Cu₄Ge₄La₃ (I4̄3m) by PBEsol -> density of states within about 0.4 eV of the Fermi level 0.554 states/eV per atom
Sn (P43212) by r²SCAN -> elastic constant C33 51.80 GPa, elastic constant C44 27.56 GPa, Poisson's ratio (Hill average) 0.208, Vickers hardness (empirical estimate) 4.055 GPa, longitudinal speed of sound in a polycrystal 3.395 km/s, transverse speed of sound in a polycrystal 2.061 km/s [expt.: Sn (I41/amd): Poisson's ratio 0.36, longitudinal speed of sound 3380 m/s, or 3.38 km/s (293 K), transverse speed of sound 1.67 km/s (polycrystal, 295 K); Sn (bct, I41/amd): Vickers hardness 5 kgf/mm² (annealed)]
Al4CO4 (Cmc21), -1% uniaxial strain along [100] by r2SCANh -> onset of strong absorption (10 per μm) 6.030 eV, reflectance at 589 nm 7.599 %, refractive index at 589 nm 1.761, extinction coefficient at 589 nm 0.000, refractive index at 193 nm 2.159, extinction coefficient at 193 nm 0.180 [expt.: unstrained Al4CO4 (orthorhombic): refractive index 1.985 (at 589 nm, least principal value)]
MgPd₆Ta (P4/mmm) by HSE06 -> lowest optical phonon at the zone centre (negative if imaginary) 100.3 cm⁻¹
AgAu₃In₅ (I4̄m2) by SCAN+rVV10 -> density of states within about 0.2 eV of the Fermi level 0.322 states/eV per atom
BaSr2S3 (Immm) by HSE06+BSE -> refractive index at 589 nm with excitons 2.353
Cs2RbBiF6 (Fm-3m) by HSE06+BSE -> binding energy of the lowest direct exciton 1.795 eV, energy of the lowest bright exciton 4.429 eV, refractive index at 589 nm with excitons 1.637
Ge₃Sc₅ (P6₃/mcm), -1.5% biaxial strain in the (0001) plane by PET-OMAD-S (machine-learned potential) -> energy relative to the unstrained cell 6.211 meV/atom, mean in-plane stress, positive in tension -3.504 GPa
Fe₇Mn₃Ni₃Pd (P4mm) by rev-vdW-DF2 (remark: doubtful) -> net magnetic moment 0.83 μB per atom
germanium diselenide (Fdd2), +3.6% shear strain between [100] and [010] by r²SCAN -> mean distance to the nearest neighbour 2.368 Å, shortest distance from Ge to its first shell of neighbours 2.359 Å, longest distance from Ge to its first shell of neighbours 2.387 Å
strontium peroxide (I4/mmm), at 12 GPa by HSE06 -> mean electron effective mass 0.55 electron masses
Fe₂MnNi₈ (C2/m), +3.6% uniaxial strain along [100] by PBEsol -> density of states within about 0.4 eV of the Fermi level 1.133 states/eV per atom, spin polarisation near the Fermi level -34.41 %, largest spin moment on one atom 3.148 μB, energy relative to the unstrained cell 9.628 meV/atom, uniaxial stress, positive in tension 7.401 GPa